DFT results

tetragonal PtRhRu$_{2}$ in I4/mmm / LDA / density of states within about 0.2 eV of the Fermi level: 1.202 states/eV per atom / mean Fermi velocity: 4.955 10⁵ m/s
C15 Ir$_{2}$Ca / GGA-PBEsol / calculated band gap: 0.00 eV; vs experimental value: band gap = 0 eV (a metal, no gap)
tetragonal Cu$_{2}$Pt in I4/mmm / GGA-PBEsol / calculated band gap: 0.00 eV
fluorite-type SrCl2 in Fm-3m / GGA-PBEsol / mean electron effective mass: 0.38 m_e